{"formula": "Mg₂GeSe₄", "sg": "Fd3̄m, #227", "xc": "TM", "atomic volume [Å3/atom]": 22.7}
{"formula": "Zn₂Ga₂O₅", "sg": "R3m, #160", "case": "-1.5% biaxial strain in the (10-10) plane", "xc": "DD-r2SCANH+SOC", "calculated direct gap Eg,dir [eV]": 4.110}
{"formula": "BaGeAs2O8", "sg": "C2/m", "case": "+0.5% biaxial strain in the (001) plane", "xc": "GGA-PBEsol", "E(ε) − E(0) [meV atom⁻¹]": 0.384, "half-trace of the in-plane stress tensor (compression negative) [GPa]": 0.878}
{"formula": "TiPtAl₂", "sg": "P4/mmm, #123", "xc": "r²SCAN", "ρ_calc [g/cm3]": 8.214, "mean distance to the closest neighbouring atom [Å]": 2.749, "lattice constant a [Å]": 3.977, "cell parameter along the c axis [Å]": 3.796, "mean bond length between the Pt site and its 12 nearest neighbours [Å]": 2.770}
{"formula": "CdMn₂TiO₆", "sg": "R3, #146", "xc": "GGA-PBEsol", "electron effective mass m* [m₀]": 4.18}
{"formula": "KZnAs", "sg": "P6̄m2, #187", "xc": "PBEsol+D3(BJ)", "enthalpy of formation [eV atom⁻¹]": -0.42}
{"formula": "InSH", "sg": "P6̄m2, #187", "case": "on the lattice of ScSH", "xc": "r²SCAN", "average DOS within approximately ±0.2 eV of the Fermi level [states/eV per atom]": 0.251, "mean Fermi velocity ⟨vF⟩ [10⁵ m/s]": 5.297}
{"formula": "copper aluminum telluride (CuAlTe₂)", "sg": "P4̄m2, #115", "xc": "GGA-PBEsol", "enthalpy of formation [eV atom⁻¹]": -0.28}
{"formula": "Y3InS6", "sg": "R3", "xc": "r2SCAN+D3(BJ)", "remark": "doubtful: it includes the strain energy of another functional's geometry", "enthalpy of formation [eV atom⁻¹]": -2.06}
{"formula": "CsZn₄BiAs₂", "sg": "P4/mmm, #123", "case": "+1% uniaxial strain along [001]", "xc": "r²SCAN", "lowest zone-centre optic mode frequency (negative when imaginary) [1/cm]": -41.18}
{"formula": "La₃CuAl₃Si₂", "sg": "P6̄2m, #189", "xc": "GGA-PBEsol", "remark": "without LO-TO splitting", "maximum zone-center phonon frequency (no LO-TO splitting) [1/cm]": 289}
{"formula": "Li6YLuAs4", "sg": "C2/m", "case": "+3% biaxial strain in the (100) plane, other dimensions held", "xc": "r²SCAN", "remark": "without LO-TO splitting", "maximum zone-center phonon frequency (no LO-TO splitting) [1/cm]": 431}
{"formula": "GaAl₄As₄Sb", "sg": "Imm2, #44", "xc": "PET-OMAD-S (machine-learned potential)", "atomic volume [Å3/atom]": 24.0}
{"formula": "AgCuAl₂", "sg": "Pmmm, #47", "xc": "HSE", "remark": "doubtful: it includes the strain energy of another functional's geometry", "enthalpy of formation [eV atom⁻¹]": -0.07}
{"formula": "NiAgCu₃", "sg": "Imm2, #44", "case": "+3% biaxial strain in the (001) plane, other dimensions held", "xc": "r²SCAN", "mean distance to the closest neighbouring atom [Å]": 2.544, "smallest first-neighbour distance of silver [Å]": 2.717, "maximum distance from Ag to its first-shell neighbors [Å]": 2.868}
{"formula": "L10 PtMn", "case": "-1.6% uniaxial strain along [001]", "lab value": "unstrained PtMn (P4/mmm): volume 13.79 Å³/atom (diffraction)", "xc": "GGA-PBEsol", "atomic volume [Å3/atom]": 13.9}